{"formula": "Mo2PdPt3", "sg": "Pmm2", "xc": "DFT-r2SCAN", "remark": "metallic, and in good metals electrons carry most of the heat", "B/G": 2.08, "P-wave velocity VP [km/s]": 5.33, "shear-wave speed cs [km/s]": 2.89, "average sound speed v_avg [km/s]": 3.22, "Debye temp. [K]": 388, "minimal lattice thermal conductivity (k_min) [W m⁻¹ K⁻¹]": 1.0}
{"formula": "Ca2LaSi4", "sg": "Immm", "xc": "DFT-r2SCAN", "remark": "metallic, and in good metals electrons carry most of the heat", "B/G": 1.36, "P-wave velocity VP [km/s]": 6.26, "shear-wave speed cs [km/s]": 3.81, "average sound speed v_avg [km/s]": 4.21, "Debye temp. [K]": 443, "minimal lattice thermal conductivity (k_min) [W m⁻¹ K⁻¹]": 0.96}
{"formula": "Ba2La2Se5", "sg": "Cmce", "xc": "r2SCAN+rVV10", "B/G": 2.05, "P-wave velocity VP [km/s]": 3.86, "shear-wave speed cs [km/s]": 2.10, "average sound speed v_avg [km/s]": 2.34, "Debye temp. [K]": 224, "minimal lattice thermal conductivity (k_min) [W m⁻¹ K⁻¹]": 0.46}
{"formula": "Sr3Rh4Sn13", "sg": "Pm-3n", "xc": "DFT-r2SCAN", "remark": "metallic, and in good metals electrons carry most of the heat", "B/G": 2.19, "P-wave velocity VP [km/s]": 3.99, "shear-wave speed cs [km/s]": 2.13, "average sound speed v_avg [km/s]": 2.38, "Debye temp. [K]": 245, "minimal lattice thermal conductivity (k_min) [W m⁻¹ K⁻¹]": 0.55}
{"formula": "Y3Ni", "sg": "Pnma", "xc": "DFT-r2SCAN", "remark": "metallic, and in good metals electrons carry most of the heat", "B/G": 2.62, "P-wave velocity VP [km/s]": 3.93, "shear-wave speed cs [km/s]": 1.98, "average sound speed v_avg [km/s]": 2.22, "Debye temp. [K]": 221, "minimal lattice thermal conductivity (k_min) [W m⁻¹ K⁻¹]": 0.49, "lab value": "Debye temperature 219 K (cementite Fe3C-type orthorhombic, ceramic, calorimetric, low-temperature heat capacity fit)"}
{"formula": "BaTi4N6", "sg": "Cmcm", "xc": "DFT-r2SCAN", "B/G": 1.77, "P-wave velocity VP [km/s]": 8.08, "shear-wave speed cs [km/s]": 4.59, "average sound speed v_avg [km/s]": 5.10, "Debye temp. [K]": 673, "minimal lattice thermal conductivity (k_min) [W m⁻¹ K⁻¹]": 1.9}
{"formula": "LuNi4Au", "sg": "F-43m", "xc": "DFT-r2SCAN", "remark": "metallic, and in good metals electrons carry most of the heat", "B/G": 2.16, "P-wave velocity VP [km/s]": 4.70, "shear-wave speed cs [km/s]": 2.51, "average sound speed v_avg [km/s]": 2.81, "Debye temp. [K]": 352, "minimal lattice thermal conductivity (k_min) [W m⁻¹ K⁻¹]": 0.96}
{"formula": "BaTeS2", "sg": "Imm2", "xc": "r2SCAN+rVV10", "B/G": 2.35, "P-wave velocity VP [km/s]": 3.09, "shear-wave speed cs [km/s]": 1.61, "average sound speed v_avg [km/s]": 1.80, "Debye temp. [K]": 172, "minimal lattice thermal conductivity (k_min) [W m⁻¹ K⁻¹]": 0.36}